We ran rev-vdW-DF2 on Hf3ZrSe3Te5 (space group P3m1, No. 156) (under an applied pressure of 3 GPa) and found that its V/N is 25.8 Å³/atom.
We ran hybrid DFT (HSE06) on RbFeF6 (space group R-3, No. 148) (remark: doubtful: it includes the strain energy of another functional's geometry) and found that its E_f is -2.10 eV atom⁻¹.
We ran hybrid DFT (HSE06) on SnPb2STe2 (space group C2/m) (C2/m order) and found that its V/N is 31.1 Å³/atom.
When CrFe5Al2 (space group I4/mmm, No. 139) (-1.2% uniaxial strain parallel to [001]) is calculated with DFT (PBEsol), the average DOS within approximately ±0.2 eV of the Fermi level is 0.881 states/eV per atom, the spin polarization near the Fermi level is 40.45 %, the maximum site-projected spin moment is 2.248 Bohr magnetons, the magnetocrystalline anisotropy per atom (positive favours an easy axis over an easy plane) is -0.005 meV/atom, the uniaxial magnetocrystalline anisotropy constant Ku (positive for easy axis) is -0.076 MJ/m³ and the orbital magnetic moment of the most magnetic element is 0.020 Bohr magnetons.
We ran EAM (force field) on Co2Ag3Cu3 (space group Amm2, No. 38) (strained +4.5% in shear between [010] and [001]) and found that its E(ε) − E(0) is 5.472 meV/atom and its stress in shear is 2.761 GPa.
We ran DFT (PBEsol) on La2CuIrAs2O2 (space group P-4m2, No. 115) (under biaxial strain of -3% in the (001) plane) and found that its V/N is 17.3 Å³/atom.
Experiment gives BeSiN2 (Pna21) a = 4.977, b = 5.747, c = 4.674 Å (diffraction, on the paper's own axes). Experiment gives unstrained BeSiN2 (Pna21) a density of 3.24 g/cm³ (298 K, X-ray). When orthorhombic BeSiN2 (space group Pna21) (-1% biaxial strain in the (010) plane) is calculated with hybrid DFT (HSE06), the lattice constant a is 4.912 Å, the lattice constant b is 5.755 Å, the unit cell dimension c is 4.613 Å, the ρ is 3.317 g cm⁻³, the average nearest-neighbor distance is 1.731 Å and the shortest bond length from Si to its first coordination sphere is 1.723 Å.
In the lab, NdNi2Al5 (Immm) shows a = 3.979 Å (polycrystal, powder XRD, on the paper's own axes). We ran DFT (PBEsol) on NdNi2Al5 (space group Immm, No. 71) and found that its ρ is 5.001 g cm⁻³, its average nearest-neighbor distance is 2.435 Å, its lattice constant a is 3.953 Å, its lattice constant b is 6.949 Å, its unit cell dimension c is 9.588 Å and its avg. NN distance at the Nd site (18 neighbors) is 3.345 Å.
When ZrPo (space group P63/mmc, No. 194) is calculated with DFT (PBEsol), the E_f is -0.31 eV atom⁻¹.
We ran DFT (r2SCAN) on CaBi2O6 (space group P-31m, No. 162) (under biaxial strain of +1% in the (10-10) plane) and found that its V/N is 15.0 Å³/atom.
When Mg6STeSe4 (space group C2/m, No. 12) is calculated with hybrid DFT (HSE06), the theoretical smallest valence-to-conduction band gap at the same k-point is 2.404 eV.
When Ti8PdAuZn2 (space group I4/mmm, No. 139) is calculated with hybrid DFT (HSE06), the theoretical band-gap energy is 0.00 eV.
When Mn6FeGaC2 (space group Fm-3m, No. 225) is calculated with rMS-RPBEl, the average DOS within approximately ±0.2 eV of the Fermi level is 0.430 states/eV per atom, the spin polarization near the Fermi level is -50.44 % and the maximum site-projected spin moment is 3.049 Bohr magnetons.
When Nb2GeAs3 (space group P-4m2, No. 115) is calculated with hybrid DFT (HSE06), the wavenumber of the lowest-lying optical phonon at the Brillouin zone centre (negative if imaginary) is 121.4 cm⁻¹.
When Ir2AuCu21 (space group P2/m, No. 10) is calculated with PET-OMat-S (machine-learned potential), the bulk modulus K is 152 GPa.
When MgGa2SSe3 (space group P1, No. 1) is calculated with DFT (PBEsol), the E_f is -0.80 eV atom⁻¹.